Calculated properties

| compound | symmetry | system | theory | remark | formation energy [eV/atom] | experiment |
|---|---|---|---|---|---|---|
| Ni3Au | P63/mmc | - | MACE-MPA-0 (machine-learned potential) | - | 0.10 | - |
| orthorhombic Ni3Co3GeSi5 | Pmm2 | - | r2SCAN meta-GGA | doubtful: it includes the strain energy of another functional's geometry | -0.31 | - |
| triclinic ZnCu4Ge | P-1 | - | DFT (PBEsol) | doubtful: it relaxed to a cell whose proportions differ from the given one's by over 8% | -0.02 | - |
| orthorhombic Al2Ga2InP5 | C2221 | - | r2SCAN meta-GGA | - | -0.57 | - |
| rhombohedral CrNb2TiN4 | R3m | - | DFT-LDA | doubtful: it includes the strain energy of another functional's geometry | -1.67 | - |
| monoclinic Li2Ge2Te3 | C2/m | - | HSE06 hybrid DFT | - | -0.44 | - |
| cubic FePb2SbO6 | Fm-3m | - | r2SCAN meta-GGA | not the ground state | -1.50 | - |
| rhombohedral InSbSeTe2 | R-3m | R-3m-ordered, unlike-pair fraction 0% | PET-OMat-S (machine-learned potential) | doubtful: it includes the strain energy of another functional's geometry | -0.24 | - |
| tetragonal Nb4Ti | I4/m | - | MACE-MPA-0 (machine-learned potential) | - | 0.01 | - |
| YGa | Cmcm | - | DFT (PBEsol) | - | -0.70 | formation enthalpy -140 kJ/mol, or -0.74 eV/atom (powder, high-temperature direct synthesis calorimetry) |
| trigonal RuBa3Sb2O6 | P-3m1 | - | DFT-LDA | doubtful: it includes the strain energy of another functional's geometry | -2.02 | - |
| rhombohedral Zr2Ti2CN3 | R-3m | - | vdW-DF-cx | - | -1.69 | - |